| compound | symmetry | case | lab value | method | remark | result |
|---|---|---|---|---|---|---|
| Al2CaLa2O9Ti | P3c1, #158 | - | - | HSE06 | - | computed band gap 4.77 eV |
| AsRh2Th | P21/c, #14 | - | - | r2SCAN+rVV10 | - | magnetic moment 0.00 μB per atom |
| delta-Ga2O3 | - | - | Ga2O3 (C2/m): formation enthalpy -1080 kJ/mol (298 K) | HSE06 | - | formation energy -1.92 eV per atom |
| TlInP2 | I-42d | - | - | r2SCAN+rVV10 | - | shear modulus 30 GPa; Young's modulus 79 GPa |
| Co3Ga5Ni4 | Pmm2, #25 | - | - | r2SCAN | - | bulk modulus 175 GPa |
| Au2LaPd3 | P6/mmm, #191 | - | - | r2SCAN | - | density 12.11 g/cm³; energy above competing phases 14 meV/atom; cohesive energy 4.50 eV/atom; states at Fermi level 0.38 per eV per atom |
| Na7MgScGe4Se12 | P2 | - | - | r2SCAN | - | magnetic moment 0.00 μB per atom |
| zinc-blende MnS | - | - | - | r2SCAN+rVV10 | - | magnetic moment 0.00 μB per atom |
| Hf2N | Pnnm, #58 | (120) slab | - | r2SCAN | - | surface energy 2.40 J/m² |
| CsHf8Sb4Te8 | P-6m2, #187 | - | - | r2SCAN+rVV10 | - | formation energy -0.85 eV per atom |
| Sc2Te | Pnma, #62 | - | - | r2SCAN | - | volume 23.7 Å³ per atom |
| In2O3 | R-3m, #166 | - | In2O3 (Ia-3): band gap 2.6 eV | HSE06 | - | computed least direct gap 2.42 eV |
| ordered Hf11Ta0.5Nb0.5O12N8 | Pm, #6 | (010) slab | - | r2SCAN | - | surface energy 1.31 J/m² |
| B4Ga3O12Tl | R-3c, #167 | (01-12) slab | - | r2SCAN+rVV10 | from the mean of two faces 0.3 eV apart | semilocal ionisation energy 8.01 eV; semilocal electron affinity 4.66 eV |
| NaYAgScO4 | P21/m | - | - | HSE06 | - | computed least direct gap 4.21 eV |
| AsK2P2 | Fmmm, #69 | - | - | the study of doping limits (r2SCAN+rVV10, against HSE06's band edges) | - | p-type doping limit above the valence-band top -0.62 eV; n-type doping limit below the conduction-band bottom -0.14 eV |
| BaLa2Se4 | I-42d, #122 | - | - | r2SCAN+rVV10 | - | shear modulus 32 GPa; Young's modulus 80 GPa |
| GaMnPdRh | I-4m2, #119 | - | - | r2SCAN | - | volume 14.1 Å³ per atom |
| CoMn2Sn3 | Cmmm, #65 | - | - | r2SCAN | - | formation energy -0.04 eV per atom |
| BaSrIr | P21/m | (100) surface | - | r2SCAN+rVV10 | - | work function 2.53 eV |
| Gd2H2KS2 | R-3m, #166 | - | - | r2SCAN | the magnetic order is undecided | largest atomic moment 6.92 μB; magnetisation 1.22 T; size of the spin polarisation at Fermi level 82 %; lead of parallel spins over the best other order 0.0 meV per magnetic atom |
| LiSe2Si | P-1, #2 | - | - | r2SCAN | - | density 3.44 g/cm³; cohesive energy 3.68 eV/atom |
| Cu3Mg | Pm-3m, #221 | - | - | r2SCAN | - | bulk modulus 112 GPa |
| orthorhombic BiCrO3 | - | - | BiCrO3 (C2/c): volume 11.78 Å³/atom (7 K, diffraction) | HSE06 | - | volume 11.5 Å³ per atom |